{"formula": "nickeline (AsNi)", "sg": "No. 194", "case": "(11-20) face, 11.0 Å film", "xc": "PBE", "density of states within about 0.2 eV of the Fermi level [states/eV per atom]": 0.631}
{"formula": "monoclinic Mo2S6W", "sg": "No. 8", "case": "nanosheet, 2 layers", "xc": "PBE+D3(BJ)", "cleavage energy [J/m²]": 0.6}
{"formula": "InAgTe2", "sg": "P-421m", "xc": "PBE", "density of states within about 0.2 eV of the Fermi level [states/eV per atom]": 0.274}
{"formula": "Heusler Fe2SnTi", "sg": "No. 225", "case": "(110) face, 6.3 Å film", "xc": "r²SCAN", "remark": "doubtful", "surface energy [J/m²]": 2.4}
{"formula": "spinel MgO4Rh2", "case": "Cu on the Mg site, 1 in 8", "xc": "B3LYP", "remark": "doubtful", "net spin moment of the cell [μB]": 1}
{"formula": "cubic Pd", "sg": "No. 225", "case": "(111) face, 6.8 Å film", "xc": "PBE", "mean distance to the nearest neighbour [Å]": 2.787, "distance between the film's outermost nuclei [Å]": 4.551, "shortest distance between two atoms [Å]": 2.787}
{"formula": "γ-InSe", "sg": "No. 160", "case": "neutral Se vacancy (site 2 of 2), 28-atom cell, In-rich", "xc": "PBE+D3(BJ)", "formation energy [eV]": 1.3}
{"formula": "SeTeZr", "case": "nanosheet, under -2% of biaxial strain in its plane", "xc": "PBEsol", "density of states within about 0.4 eV of the Fermi level [states/eV per atom]": 0.262}
{"formula": "monoclinic NiPS3", "sg": "No. 12", "measured": "a = 5.815, b = 10.087, c = 6.627 Å (monoclinic layered, powder XRD, on the paper's own axes)", "xc": "PBE+D3(BJ)", "remark": "not the ground state", "lattice constant a [Å]": 5.770, "lattice constant b [Å]": 9.985, "lattice constant c [Å]": 6.461, "density [g/cm³]": 3.477, "mean distance to the nearest neighbour [Å]": 2.125, "β of the conventional cell [°]": 107.5}
{"formula": "monoclinic MoSi4W", "sg": "No. 12", "case": "(100) face, 3.9 Å film", "xc": "PBE", "density of states within about 0.2 eV of the Fermi level [states/eV per atom]": 1.131}
{"formula": "rhombohedral Cd3Mg4Te8Zn", "sg": "No. 160", "xc": "PET-OMat-S (machine-learned potential)", "formation energy [eV per atom]": -0.7}
{"formula": "Sn2SiGe3", "sg": "Imm2", "case": "(100) surface, 4.2 Å film, hydrogen-capped", "xc": "PBEsol", "distance between the film's outermost nuclei other than H [Å]": 2.209, "shortest distance between two atoms other than H [Å]": 2.378}
{"formula": "cubic InN", "case": "(110) face, 10.6 Å film", "xc": "PBE", "remark": "doubtful: it includes the strain energy of another functional's geometry", "surface energy [J/m²]": 1.3}
{"formula": "tetragonal AsMgNa", "sg": "No. 129", "case": "(101) face, 11.2 Å film", "xc": "PBEsol", "mean distance to the nearest neighbour [Å]": 2.745, "distance between the film's outermost nuclei [Å]": 10.94, "shortest distance between two atoms [Å]": 2.545}
{"formula": "monoclinic Al3O6Y", "sg": "No. 12", "case": "neutral Al vacancy (5-fold site), 30-atom cell", "xc": "PBE", "remark": "doubtful", "net spin moment of the cell [μB]": 0.060, "largest spin moment on one atom [μB]": 0.037}
{"formula": "orthorhombic CoNiSi2", "sg": "No. 25", "case": "(110) face, 4.3 Å film", "xc": "SevenNet-l3i5 (machine-learned potential)", "surface energy [J/m²]": 1.1}
{"formula": "wurtzite CdSe", "sg": "No. 186", "measured": "band gap = 1.8 eV (hexagonal)", "xc": "HSE06@PBE", "theoretical band gap [eV]": 1.5}
{"formula": "monoclinic Al10C3Ga2", "sg": "No. 5", "xc": "PBE", "theoretical band gap [eV]": 0.0}
{"formula": "trigonal CdCl2", "sg": "No. 164", "xc": "SevenNet-0+D3(BJ) (machine-learned potential)", "elastic constant C44 [GPa]": 3.90, "Poisson's ratio (Hill average)": 0.297}
{"formula": "Mg5SSe3Te", "sg": "Imm2", "case": "(100) surface, 4.3 Å film", "xc": "TPSS", "ionization potential [eV]": 5.7}
{"formula": "MoSeTe", "sg": "P-3m1", "case": "sheet, 1 layer", "xc": "PBE+D3(BJ)", "remark": "doubtful", "ionization potential [eV]": 4.7}
{"formula": "CdZnCl4", "sg": "C2/m", "case": "sheet, 2 layers", "xc": "HSE06@PBE", "ionization potential [eV]": 8.8}
{"formula": "β-AlGaO3", "case": "(001) face, 22.4 Å film", "xc": "PBE+D4", "electron affinity [eV]": 5.7}
{"formula": "C15 ZrV2", "sg": "Fd-3m", "case": "neutral Zr-on-V antisite, 24-atom cell", "xc": "r²SCAN", "mean outward shift of the defect site's first shell of neighbours [Å]": 0.172, "largest shift of a host atom [Å]": 0.179}
{"formula": "trigonal Al5InSb6", "sg": "No. 157", "case": "(10-10) face, 19.6 Å film", "xc": "MACE-MPA-0 (machine-learned potential)", "surface energy [J/m²]": 0.5}
{"formula": "HfZrSi2", "case": "(010) film, about 11 Å thick (on the ordered crystal's own axes), with Nb for the outermost Zr", "xc": "PBE", "theoretical band gap [eV]": 0.0}
{"formula": "Mg3Cd5Se2Te6", "sg": "Cm", "case": "As substituting for Te (site 6 of 6), 1 in 18", "xc": "PET-OMat-S (machine-learned potential)", "substitution energy [eV]": 1.3}
{"formula": "trigonal Mg8S7Se", "sg": "No. 156", "case": "neutral Mg vacancy (site 7 of 8), 48-atom cell", "xc": "PBE", "net spin moment of the cell [μB]": 1.925, "largest spin moment on one atom [μB]": 0.278}
{"formula": "MgZnNF", "sg": "P-6m2", "case": "(11-20) surface, 7.0 Å film", "xc": "PW91", "ionization potential [eV]": 4.6}
{"formula": "In2PAs", "sg": "P-4m2", "xc": "PBE", "lattice constant a [Å]": 4.291, "lattice constant c [Å]": 6.080, "density [g/cm³]": 4.976, "mean distance to the nearest neighbour [Å]": 2.615, "mean distance from In to its 4 nearest neighbours [Å]": 2.630}
{"formula": "trigonal AsIn2Sb", "sg": "No. 156", "case": "(11-20) face, 4.5 Å film", "xc": "HSE06", "ionization potential [eV]": 5.5}
{"formula": "rhombohedral GeSi3", "sg": "No. 160", "case": "under +1.5% of biaxial strain in the (0001) plane ({111} on the underlying cubic axes)", "xc": "PBE", "lattice constant a [Å]": 3.978, "lattice constant c [Å]": 19.09}